Computed values

Li2CdSn in F-43m, No. 216 by GGA-PBEsol (remark: without LO-TO splitting) -> highest zone-center phonon 296 cm-1
zinc-blende GaSb, (001) in-plane biaxial strain of -2.4% by LDA (remark: without LO-TO splitting) -> highest zone-center phonon 241 cm-1 [experimental value: GaSb (F-43m): highest zone-centre phonon 226 cm⁻¹ (by Raman scattering, on a bulk sample)]
NiZnGe6N6 in Fm-3m, No. 225 by PET-OMat-S (machine-learned potential) (remark: without LO-TO splitting) -> highest zone-center phonon 997 cm-1
Zr3Ge2SiN8 in R3m, No. 160 by SevenNet-0 (machine-learned potential) (remark: without LO-TO splitting) -> highest zone-center phonon 822 cm-1